Calculated properties

delafossite CuInO2 (R-3m), +2.25% shear strain between [0001] and [11-20] / PET-OMat-S+D3(BJ) (machine-learned potential) / E(ε) − E(0): 0.463 meV per atom / tangential stress: 0.510 GPa
LaFe2Zn2C (P4/mmm) / r²SCAN / volume: 15.2 Å³/atom
GdKSe2 (R-3m, rhombohedral) / GGA-PBEsol / E_f: -1.76 eV/atom
Mn4GaC2As (P-6m2), at 3 GPa / PBEsol+DMFT / maximum long-time d-shell magnetic moment in the paramagnetic phase: 1.564 μB / largest instantaneous d-shell moment m_inst: 2.408 μB / quasiparticle mass renormalization: 3.679
FeNiAl2 (P4/mmm, tetragonal) / r²SCAN (remark: without LO-TO splitting) / highest-frequency Γ mode without LO–TO splitting: 405 1/cm
FeRu5Sn6 (C2/m) / GGA-PBEsol / density of states within about 0.4 eV of the Fermi energy: 0.876 states/eV per atom / spin polarization near the Fermi level: -18.80 % / arithmetic mean of the Voigt and Reuss shear moduli: 62.60 GPa / E_Hill: 164.9 GPa / largest single-site spin moment (m_max): 2.596 μB / polycrystalline Poisson's ratio ν (Hill average): 0.317
CoAgNi4Al8 (P2/m, monoclinic) / r²SCAN / mean bond length between the Ag site and its 14 nearest neighbours: 2.708 Å
CaCdC2O6 (R-3), on the lattice of CaMgC2O6 / MS1 / effective mass of electrons: 1.11 mₑ
In6Al2O (Fm-3m, cubic) / vdW-DF2 / volume: 28.8 Å³/atom
cubic Laves phase YCo2, -0.8% (111) biaxial strain / MACE-MPA-0 (machine-learned potential) / volume: 15.3 Å³/atom [measured: unstrained YCo2 (Fd-3m): volume = 15.65 Å³/atom (diffraction)]
Ni2CuSn (Fm-3m), -3% biaxial strain in the (111) plane / CHGNet 0.3.0 (machine-learned potential) / E(ε) − E(0): 11.40 meV per atom / mean biaxial stress (tension positive): -4.421 GPa
Sr2FeMoO6 (strontium iron molybdenum oxide) (P4/mmm, tetragonal), P4/mmm ordered phase, 33% dissimilar pairs / r²SCAN / ρ_calc: 5.702 g/cm³ / mean NN distance: 2.085 Å [measured: Sr2FeMoO6 (double perovskite, P4/mmm): density = 5714 kg/m³]
CsRbBrI (P4/mmm, tetragonal), -3% uniaxial strain parallel to [100] / AM05 / average ε∞: 2.704 / directionally averaged long-wavelength refractive index: 1.644
Hg3GeO4 (P1, triclinic), +0.75% (100) biaxial strain / rev-vdW-DF2 (remark: doubtful) / hole eff. mass (directional harmonic avg.): 1.150 mₑ
AlCl2Br (C2/m, monoclinic) / HSE06+D3 / volume: 32.8 Å³/atom
AgGaS2 (silver gallium disulfide) (P3m1, trigonal), +3% uniaxial strain parallel to [11-20] / HSE / computed bandgap energy: 1.52 eV [measured: unstrained AgGaS2 (I-42d): band gap = 2.7 eV]